Computed values

formula; space group; system; method; remark; highest zone-center phonon frequency [cm-1]; expt.
hcp cadmium metal; -; pressure: 1.5 GPa; optB88-vdW; without LO-TO splitting; 143; -
Mg5HgS4Se2; P3m1; -; SevenNet-0 (machine-learned potential); without LO-TO splitting; 337; -
TaPt3; Pm-3m; -; PET-OMat-S (machine-learned potential); without LO-TO splitting; 158; -
C6H6BrN; P2_1/m; pressure: 1.5 GPa; PET-OMAD-S+D3(BJ) (machine-learned potential); without LO-TO splitting; 3120; -
Mg2In2S3Te2; P-3m1; -; rev-vdW-DF2; without LO-TO splitting; 370; -
half-Heusler MgCuSb; -; -; PET-OMat-S (machine-learned potential); without LO-TO splitting; 206; -
TiV5Mo2; I4/mmm; -; MACE-MPA-0 (machine-learned potential); without LO-TO splitting; 275; -
ordered Si0.5Ge0.25Sn0.25; Pmm2; (001) in-plane biaxial strain of +1.5%; DFT (PBEsol); without LO-TO splitting; 433; -
β-InSe; P63/mmc; at 2 GPa; rev-vdW-DF2; without LO-TO splitting; 229; InSe (P63/mmc) at ambient pressure: highest zone-centre phonon = 227 cm⁻¹ (micro-Raman at room temperature)
Li3MgMo2Pd18; I4mm; -; SevenNet-0 (machine-learned potential); without LO-TO splitting; 306; -
ZrNiAuSi2; I-4m2; -; DFT (PBEsol); without LO-TO splitting; 536; -
Ag3CuBr8; R-3m; -; PET-MAD-S 1.6 (machine-learned potential); without LO-TO splitting; 188; -
PtNiAl2; I-4m2; -; DFT (PBEsol); without LO-TO splitting; 375; -
IrCo5Ni4; P3m1; -; MACE-MPA-0 (machine-learned potential); without LO-TO splitting; 260; -
NaCrF6; Fm-3m; -; PET-OMat-S (machine-learned potential); without LO-TO splitting; 646; -
Hf2SnV2Se10; P-3m1; -; rVV10; without LO-TO splitting; 256; -